Computed values

* Co1 Pd2 Sn4 [R3̄m]: r²SCAN B_0 94 GPa
* Au1 Ti1 Zn2 [F4̄3m]: r²SCAN B_0 136 GPa
* C₇H₆CuN₅ [P2₁]: r²SCAN+rVV10 B_0 22 GPa
* Co2 Cu1 Ti3 [P4/mmm]: r²SCAN B_0 150 GPa
* Hf1 N6 Ti5 [C2/m]: r²SCAN B_0 287 GPa
* Al3 Ge1 Sr4 [Pmm2]: r²SCAN B_0 32 GPa
* Co1 Ru3 [P6₃/mmc]: r²SCAN B_0 289 GPa
* Dy1 Pt1 Sn1 [P6̄2m]: r²SCAN B_0 121 GPa
* Mg14 Mn1 O16 V1 [P4/mmm]: r²SCAN+U B_0 167 GPa
* Ba1 Te2 Tl2 [R3̄m]: r²SCAN+rVV10 B_0 25 GPa
* Rb2HgCdSb2 [P-6m2]: r²SCAN+rVV10 B_0 25 GPa
* Ge1 In7 Ir1 O8 [F4̄3m]: r²SCAN B_0 134 GPa
* SrZrO3 [P4/mbm]: r²SCAN B_0 157 GPa [measured: SrZrO3 (Pnma): bulk modulus = 157 GPa (powder, quoted from McKnight et al. and Knight and Bull)]
* Ge1 O1 [Pca2₁]: r²SCAN+rVV10 B_0 24 GPa
* Ca2 Rh4 Sb3 Sn1 [P4̄m2]: r²SCAN B_0 110 GPa
* In5 Se8 Zn1 [F4̄3m]: r²SCAN+rVV10 B_0 61 GPa